## Fe-Pt compound FePt3 (space group P4/mmm), Pt-site Co (CoPt) (site 2 of 2), 1 in every 24 substituted
DFT-PBEsol results
remark: doubtful
net spin moment of the cell: 2.006 μB

## Ni-Au-In-Bi compound Ni3AuInBi (space group P3m1), (11-20) surface plane, film 6.6 angstroms in thickness
DFT-PBEsol results
work function: 4.52 eV

## Si4GeSn3 (space group Pmm2), neutral Si antisite on the Sn site (SiSn) (next to 1 Ge, 2 Si and 1 Sn), 32-atom supercell, referenced to the pure elements
MACE-MPA-0 (machine-learned potential) results
formation energy: -0.06 eV

## delafossite CuYO2 (space group R-3m), Cu-site Nb (NbCu), 25% Nb substitution
DFT (r2SCAN) results
remark: doubtful: the cells may differ in a second way, such as a distortion that only some of them made, so their differences needn't come from the stated change
mean distance from the doped site to its 2 nearest neighbours: 1.914 Å
change in volume per atom: 2.845 %

## CsRb3Na2As2 (space group P3m1)
evGW@r²SCAN results
calculated band gap: 0.87 eV

## Nb2NiPtSi4 (space group P-4m2)
SOGGA results
density of states within about 0.4 eV of the Fermi level: 0.521 states/eV per atom
energy of mixing from NbNiSi2 and NbPtSi2 in the P4/nmm structure: -22.47 meV/atom

## Ag3PS4 (space group Pmn2_1), P-site Cr (CrP), 1 in every 4 substituted
hybrid DFT (HSE06) results
calculated widest gap near the Fermi level: 1.210 eV
calculated gap between filled and empty levels: 0.371 eV
net spin moment of the cell: 1 μB
largest spin moment on one atom: 1.884 μB
lab value: undoped Ag3PS4 (Pmn21): optical gap 2.43 eV (at room temperature, by diffuse reflectance)

## niobium sulfide (NbS2) (space group R3m), isolated sheet, number of layers: 2
TM results
work function: 5.35 eV

## CoI3 (space group C2/m), neutral H interstitial, 32-atom cell
PBEsol+DMFT results
largest lasting moment of a d shell in the paramagnet: 0.977 μB
largest instantaneous moment of a d shell: 1.488 μB

## MgS2 (space group Pa-3), (001) surface, 12.1 Å film
hybrid DFT (HSE06) results
calculated smallest direct gap: 3.799 eV

## Hf-Zr-Ni compound Hf2ZrNi (space group P4/mmm), (110) surface plane, film 11.2 angstroms in thickness
HSE12 results
work function: 3.65 eV

## W-Mo compound W6Mo (space group Fmmm)
r²SCAN+SOC results
remark: doubtful: it includes the strain energy of another functional's geometry
formation energy: 0.01 eV/atom

## Cd2HgZnS4 (space group Pm), Cu substituting for Hg, 1 in 4
r²SCAN+D3(BJ)-ATM results
net spin moment of the cell: 0.969 μB
largest spin moment on one atom: 0.374 μB

## Ca-Ni-Ga compound CaNiGa6 (space group P4/mmm), Ga-site Cd (CdGa) (5-fold site), 1 in every 24 substituted
DFT (r2SCAN) results
substitution energy: 0.68 eV

## uranium molybdenum carbide (UMoC2) (space group Pnma), (001) surface plane, film 5.5 angstroms in thickness
SG4 results
remark: doubtful: it includes the strain energy of another functional's geometry
surface energy: 3.39 J/m2

## WMoRuRh (space group Pmmm)
rMS-RPBEl results
density of states within about 0.4 eV of the Fermi level: 0.764 states/eV per atom